Crystal & Symmetry & Case & experimental value & Functional & Remark & Calculated band gap Eg [eV] \\
\hline
copper(I) arsenide & Pm3̄m, No. 221 & - & - & TPSSh & - & 1.5 \\
Si₄Sr₃Y & Cm, No. 8 & - & - & LDA & - & 0.0 \\
scandium monotelluride & P6₃/mmc, No. 194 & (0001) in-plane biaxial strain of +1.6%, no out-of-plane cell relaxation & - & HSE06 & - & 0.0 \\
Cu₄V & C2/m, No. 12 & - & - & PBEsol+DMFT & not the ground state & 0.0 \\
Mg₅O₆Zn & P4̄m2, No. 115 & external pressure of 3 GPa & - & AM05 & - & 2.6 \\
RbRhSe₂ & R3m, No. 160 & lattice fixed to that of RbRhS₂ & - & DD-r2SCANH & - & 1.7 \\
NbTaW₆ & Cmmm, No. 65 & - & - & PBEsol+DMFT & - & 0.0 \\
AlN & F-43m & +2% biaxial strain in the (001) plane & unstrained AlN (zincblende, F-43m): band gap 5.34 eV & GW (G0W0 from PBE) & - & 4.4 \\
YSH & P63/mmc & - & - & PBEsol & - & 1.8 \\
Bi₄O₇ & P1̄, No. 2 & - & band gap 1.89 eV (optical gap quoted from earlier work) & HSE06 & - & 2.2 \\
CNTaV₃ & Imm2, No. 44 & - & - & HSE06 & - & 0.0 \\
ScY₂Zn & P4mm, No. 99 & - & - & HSE06 & - & 0.0 \\
Au₃Zn₂ & Immm, No. 71 & - & - & rev-vdW-DF2 & - & 0.0 \\
LuBiO3 & R-3 & - & - & HSE06 & - & 3.7 \\
chalcopyrite CuBSe2 & I-42d & -1.5% uniaxial strain along [001] & - & TASK & - & 2.0 \\
Al₅Bi₂P₃ & R3m, No. 160 & lattice fixed to that of Al₅P₃Sb₂ & - & PBEsol & - & 0.0 \\